DFT results

NiSnF6 [R-3] by DFT-PBEsol (remark: without LO-TO splitting) -> highest Γ-point phonon frequency 575 cm⁻¹
Zr₂SSeTe₂ [P3m1, #156], +0.8% uniaxial strain along [11-20] by r2SCAN+D3(BJ) (remark: without LO-TO splitting) -> highest Γ-point phonon frequency 310 cm⁻¹
W6SiAs [Pm-3] by DFT-PBEsol (remark: without LO-TO splitting) -> highest Γ-point phonon frequency 301 cm⁻¹
tetragonal LaMoGeN [No. 129] by PET-OMat-S (machine-learned potential) (remark: without LO-TO splitting) -> highest Γ-point phonon frequency 612 cm⁻¹
orthorhombic zinc orthogermanate [No. 74] by DFT-r2SCAN (remark: without LO-TO splitting) -> highest Γ-point phonon frequency 702 cm⁻¹ [measured: Zn2GeO4 (R-3): highest zone-centre phonon = 802 cm⁻¹ (micro-Raman)]
tetragonal Ag$_{3}$BiTe$_{4}$ [No. 121] by DFT-HSE06 (remark: without LO-TO splitting) -> highest Γ-point phonon frequency 148 cm⁻¹
orthorhombic Zr$_{4}$AgAl$_{3}$ [No. 47] by DFT-PBEsol (remark: without LO-TO splitting) -> highest Γ-point phonon frequency 306 cm⁻¹
hexagonal KIF$_{2}$ [No. 194] by DFT-r2SCAN (remark: without LO-TO splitting) -> highest Γ-point phonon frequency 468 cm⁻¹
Cd5ZnSTe5 [P3m1] by Stillinger-Weber (force field) (remark: without LO-TO splitting) -> highest Γ-point phonon frequency 334 cm⁻¹
AlScCu₂Se₄ [I4̄2m, no. 121] by DFT-PBEsol (remark: without LO-TO splitting) -> highest Γ-point phonon frequency 348 cm⁻¹
cubic titanium monoaluminide [No. 221], cell parameters taken from FeAl by DFT-r2SCAN (remark: without LO-TO splitting) -> highest Γ-point phonon frequency 495 cm⁻¹
Ag3As11 [Cm], -2% biaxial strain in the (001) plane by MACE-MPA-0 (machine-learned potential) (remark: without LO-TO splitting) -> highest Γ-point phonon frequency 239 cm⁻¹
D022 TaNi$_{3}$, biaxially strained by +2.4% in the (100) plane by DFT-r2SCAN (remark: without LO-TO splitting) -> highest Γ-point phonon frequency 252 cm⁻¹
tetragonal Rh$_{2}$Cu$_{3}$ [No. 139], at a pressure of 16 GPa by DFT-r2SCAN (remark: without LO-TO splitting) -> highest Γ-point phonon frequency 289 cm⁻¹
orthorhombic Ti$_{5}$Pd [No. 65] by EAM (force field) (remark: without LO-TO splitting) -> highest Γ-point phonon frequency 293 cm⁻¹
trigonal TaPt$_{2}$S$_{3}$Se$_{3}$ [No. 156] by r2SCAN+D3(BJ) (remark: without LO-TO splitting) -> highest Γ-point phonon frequency 339 cm⁻¹